Calculated properties

crystal & symmetry & system & functional & remark & result & experimental value \\
\hline
half-Heusler TiPtSn & F-43m & - & HSEsol & - & a-axis length 6.122 Å & a = 6.16 Å (diffraction) \\
HoNiSb & F-43m & - & r2SCAN0 & - & volume 20.4 A^3/atom & volume = 20.46 Å³/atom (diffraction) \\
rocksalt calcium monoselenide & Fm$\bar{3}$m & - & revTPSS & - & G$_{iso}$ 34.5 GPa; isotropic Young's modulus 84.0 GPa; effective isotropic Poisson ratio 0.218; stiffness matrix element C11 114 GPa; stiffness matrix element C12 17.6 GPa; stiffness matrix element C13 17.6 GPa & - \\
Lu & P63/mmc & - & LAK & - & spin magnetic moment of Lu 0.34 μ_B & - \\
BaTm$_2$ZnO$_5$ & Pnma & - & B3LYP & - & static k value 20.5 & static permittivity = 16.1 (at 9.9 GHz) \\
dinickel silicide & Pnma & - & HSE & - & a-axis length 5.100 Å; unit cell dimension b 3.638 Å; lattice parameter c 6.925 Å & a = 5.001, b = 3.727, c = 7.054 Å (powder, Guinier X-ray diffraction, on the paper's own axes) \\
cotunnite (PbCl2) & Pnma & - & MS2 & - & E$_{form}$ -1.19 eV per atom & formation enthalpy = -1.25 eV/atom (298 K) \\
titanium trisulphide & P2$_1$/m & based on the r²SCAN-rVV10 crystal structure & TASK & - & calculated smallest valence-to-conduction band separation at the same k-point 0.75 eV & band gap = 1.07 eV (optical absorption) \\
FeB-type MnB & Pnma & - & BLYP & - & E$_{form}$ -0.36 eV per atom & formation enthalpy = -75.31 kJ/mol (298 K) \\
cubic Laves phase ZrMo$_2$ & - & - & BEEF-vdW & - & G$_{iso}$ 58.5 GPa; isotropic Young's modulus 159 GPa; effective isotropic Poisson ratio 0.359; stiffness matrix element C11 255 GPa; stiffness matrix element C12 154 GPa; stiffness matrix element C13 154 GPa & shear modulus = 66.1 GPa (C15 Laves, polycrystal, corrected for porosity, sample contains 5% Mo, pulse-echo ultrasound) \\
D024 TiNi$_3$ & - & - & optB88-vdW & - & stiffness matrix element C33 359 GPa; stiffness matrix element C44 82.8 GPa; stiffness matrix element C66 100 GPa & - \\
jacobsite (Mn ferrite) & - & - & r2SCAN+U, with HSE06's ε∞ & with the DFT code's ε∞ & static k value 15.9 & static permittivity = 9.3 (polycrystal, 298 K) \\
rocksalt lithium hydride & - & - & r2SCAN0 & - & calculated band gap E$_g$ 5.08 eV & - \\
CuSe3Br & Pmna & - & optB86b-vdW, Reuss's bound, as under hydrostatic pressure & - & bulk modulus 17 GPa & - \\
gadolinium calcium oxoborate & Cm & - & optB86b-vdW & - & E$_{form}$ -3.16 eV per atom & - \\
type-I clathrate Ba$_4$Au$_3$Ge$_{20}$ & - & - & HSE06+D3 & perhaps far from converged in the k-mesh & Debye characteristic temperature 249 K & Debye temperature = 235 K (type-I clathrate, diffraction, single-crystal XRD ADPs) \\
CaTe$_2$O$_5$ & P2$_1$/c & - & HSE & of the electrons alone, at long wavelengths & index of refraction (n) 1.81; birefringence 0.155 & - \\
tetragonal barium dioxide & I4/mmm & geometry optimized at the r²SCAN-D4 level & r²SCAN & - & optical dielectric constant 3.37 & - \\
marcasite-type RuAs2 & Pnnm & - & r²SCAN & - & volume 16.9 A^3/atom & volume = 16.61 Å³/atom (diffraction) \\
θ-copper dialuminide & - & - & revPBE+D3 & - & stiffness matrix element C33 218 GPa; stiffness matrix element C44 33.7 GPa; stiffness matrix element C66 53.0 GPa & - \\
double perovskite barium magnesium tungstate & Fm$\bar{3}$m & - & GGA-PBEsol & - & optical dielectric constant 4.62 & - \\
YCl3 & C2/m & - & BLYP & it relaxed far from the starting structure & E$_{form}$ -2.45 eV per atom & formation enthalpy = -234.8 kcal/mol (298 K, solution calorimetry) \\
blythite (Mn$_5$Si$_3$O$_{12}$) & - & - & B3LYP & - & bulk modulus 137 GPa & bulk modulus = 151.6 GPa (garnet, single crystal, K0' = 6.4, high-pressure X-ray diffraction) \\
Sr$_3$Cu$_2$Sc$_2$O$_5$S$_2$ & I4/mmm & - & r2SCAN+rVV10 & - & calculated smallest valence-to-conduction band separation at the same k-point 2.32 eV & band gap = 3.14 eV (undoped) \\